| Compound | Symmetry | Case | experiment | Functional | Result |
|---|---|---|---|---|---|
| In2GaN3 | P-3m1 | at 20 GPa | - | TASK | calculated direct gap Eg,dir 2.298 eV |
| Sc2GaN3 | P3m1 | on the lattice of In2GaN3 | - | HISS | calculated direct gap Eg,dir 3.960 eV |
| PbCd4Se5 | I-4 | - | - | DFT-HSE06 | calculated direct gap Eg,dir 2.352 eV |
| indium(I) bromide | Cmcm | - | smallest direct gap = 2.33 eV (2 K, polarised reflection) | LDA (VWN) | calculated direct gap Eg,dir 1.394 eV |
| Ag2Au2SnPbO4 | C2 | - | - | LAK | calculated direct gap Eg,dir 1.366 eV |
| ScAgZrS4 | Imma | - | - | DFT-HSE06 | calculated direct gap Eg,dir 1.393 eV |
| Ge2Si | I4_1/amd | - | - | DFT-HSE06 | calculated direct gap Eg,dir 1.116 eV |
| CdAlAsSe | R3m | - | - | B3PW91 | calculated direct gap Eg,dir 2.267 eV |
| CsLi2P | R-3m | - | - | DFT-r2SCAN | calculated direct gap Eg,dir 0.965 eV |
| ordered Ga0.2Al0.8As0.2Sb0.8 | R3m | - | - | HISS | calculated direct gap Eg,dir 0.751 eV; hole effective mass mh* harmonically averaged over directions 0.194 mₑ |
| ordered Mg0.5Cd0.5O | C2/c | - | - | DD-RSH-CAM | calculated direct gap Eg,dir 3.367 eV |
| CaAuF5 | P-1 | - | - | DD-RSH-CAM | calculated direct gap Eg,dir 8.946 eV |
| ordered BeZn1.5Cd0.5SeTe2 | C2 | - | - | DFT-HSE06 | calculated direct gap Eg,dir 2.151 eV |
| Ge2ZnS2Te | P3m1 | on the lattice of Ge2SnS2Te | - | DFT-HSE06 | calculated direct gap Eg,dir 0.859 eV |
| SrSbBiO6 | P312 | -1.5% uniaxial strain along [11-20] | - | mBJ | calculated direct gap Eg,dir 3.378 eV |
| InSiP | R3m | - | - | DD-PBE0 | calculated direct gap Eg,dir 1.261 eV |
| ordered Cs0.5Rb0.5HBr2 | I422 | - | - | GW (G0W0 from r2SCAN) | calculated direct gap Eg,dir 7.023 eV |
| 4H-Ge | P63/mmc | - | - | DFT-HSE06 | calculated direct gap Eg,dir 0.547 eV |
| ordered AlP0.5As0.5 | R-3m | on the lattice of Ga2PAs | - | DFT-HSE06 | calculated direct gap Eg,dir 1.238 eV |
| Rb2AgF3 | Immm | - | - | DD-r2SCANH | calculated direct gap Eg,dir 6.831 eV |
| GaAl2N3 | P4/nmm | +2.4% biaxial strain in the (110) plane | GaAl2N3 (alloy, P63mc): band gap = 4.87 eV (film, optical transmittance and reflectance) | BLYP | calculated direct gap Eg,dir 1.656 eV |
| zinc germanium nitride | R-3m | +1% biaxial strain in the (10-10) plane | unstrained ZnGeN2 (beta-NaFeO2-type orthorhombic, Pna21): band gap = 3.4 eV (powder, UV-vis diffuse reflectance) | DFT-HSE06 | calculated direct gap Eg,dir 2.182 eV |
| ordered Mg0.2Hg0.8S0.8Se0.2 | R3m | - | - | DFT-HSE06 | calculated direct gap Eg,dir 0.781 eV |
| AlB4N5 | I-4 | +3% biaxial strain in the (001) plane | - | DFT-HSE06 | calculated direct gap Eg,dir 6.525 eV |